Ag5Pt4Ni (space group Pmmm) (on the lattice of Co5Pt4Ni) was studied in HSE06 hybrid DFT, where its computed band gap equals 0.0 eV.
Within DFT (PBEsol), Fe4As5O13 (space group P-1) (remark: not the ground state; doubtful: the cell isn't fully relaxed) is found to have a volume of 13 Å³/atom. Experiment gives it a volume of 13.43 Å³/atom (diffraction).
Within DFT-LDA, Mn$_{4}$Co$_{3}$Pd (space group P4/mmm) (remark: doubtful: it relaxed to a cell whose proportions differ from the given one's by over 8%) is found to have a bulk modulus of 188 GPa.
Within PBEsol+SOC, Fe$_{2}$Rh$_{4}$InGa (space group P4/mmm) is found to have a density of states within about 0.2 eV of the Fermi level of 0.609 states/eV per atom, a largest spin moment on one atom of 3.142 μB and a largest orbital moment on one atom, in size of 0.073 μB.